Crystal, Symmetry, Case, experiment, Theory, Calculated smallest direct gap [eV]
zinc-blende AlP, F-43m, -, "smallest direct gap 3.62 eV (zincblende, 300 K, excitonic gap, photoluminescence)", GW (G0W0 from PBE), 4.091
B3 BeSe, -, "+4.5% shear, axes [110] and [001]", "unstrained BeSe (zincblende, F-43m): smallest direct gap 5.5 eV (direct gap at zone centre)", GW (G0W0 from PBE), 5.400
Mo2SSe2Te, Pm, "-3% uniaxial strain along [010], other dimensions held", -, HSE06@PBE, 1.323
BN, -, "sheet, -2.4% uniaxial strain along a shortest lattice vector", -, DFT-PBEsol, 4.688
LaTaO4, P2/c, +1% uniaxial strain along [001], -, PBE0, 6.573
cubic Y2O3, Ia-3, at 8 GPa, "Y2O3 (cubic, Ia-3) at ambient pressure: band gap 5.6 eV", HSE06@PBE, 6.045
BaHf3O9Sr2, Cmmm, -, -, DFT-PBE, 3.929
ClLuO, P4/nmm, -, -, HSE06@PBE, 6.395
Ga2AlN3, Cmc21, "-2.4% biaxial strain in the (001) plane, other dimensions held", "Ga2AlN3 (alloy, P63mc): band gap 4.09 eV (film, photoluminescence peak)", HSE06@PBE, 4.276
CdS2Zn, P-4m2, "+2% uniaxial deformation along [110], cell otherwise fixed", -, DFT-PBE, 1.518
CdTe3Zn2, C222_1, "+2.25% biaxial strain parallel to (100), zero out-of-plane strain", -, HSE06@PBE, 1.514
As3Ca5H, P6_3/mcm, -1% (0001) biaxial strain, -, DFT (LDA), 0.410
Bi2S3, R-3m, "+2% uniaxial strain along [11-20], other dimensions held", Bi2S3 (Pnma): smallest direct gap 1.7 eV (electrodeposited film), r²SCAN+D3(BJ), 0.798
GaN7Sc6, Immm, "+1% biaxial strain parallel to (100), zero out-of-plane strain", -, DFT-PBEsol, 0.429
InN2Sc, R-3m, +0.8% (0001) biaxial strain, -, HSE03, 3.433
WMoS4, -, "sheet, +0.75% biaxial strain in its plane", -, TPSS, 1.647
Cl2InTe2Y, -, "sheet, biaxially strained in plane by +4.8%", -, revPBE, 1.903
wurtzite AlAs, P6_3mc, +2% (0001) biaxial strain, unstrained AlAs (F-43m): smallest direct gap 3.13 eV, HSE06@PBE, 1.980
CaHfO6SrZr, F-43m, -, -, DFT-PBEsol, 3.448
AlN3ScY, P3m1, in the unit cell of ScInAlN3, -, GW (G0W0 from PBE), 2.139
AsGa2In2P3, R3m, "+3% uniaxial deformation along [0001], cell otherwise fixed", -, DFT-HSE06, 0.740
Mg3P2, Pn-3m, -, Mg3P2 (Ia-3): band gap 1.6 eV (approximate value), PW91, 1.187
CsGeI2Br, Pmmm, +2% biaxial strain in the (001) plane, -, GW (G0W0 from PBE), 2.589
rock-salt PbTe, Fm-3m, -, "smallest direct gap 0.32 eV (rocksalt, 300 K)", GW (G0W0 from PBE), 0.958
B2AsSb, P3m1, -, -, GW (G0W0 from PBE), 1.761
CsCl-type CsBr, Pm-3m, -, band gap 7.3 eV, B3LYP, 6.176
Pb2HfSnO6, P4/mmm, -, -, MS2, 2.557
Hf3N8Si3, Pm, -, -, DFT-HSE06, 3.288
Al6Sb5As, Pm, -1.5% uniaxial strain along [100], -, DFT (LDA), 0.630
NaCl-type BrLi, -, -, band gap 7.6 eV (NaCl structure), HSE03, 5.973
LaN3O9, C2221, -, -, DFT-r2SCAN, 0.984
LiBiCl4, -, sheet, -, GLLB-SC, 5.265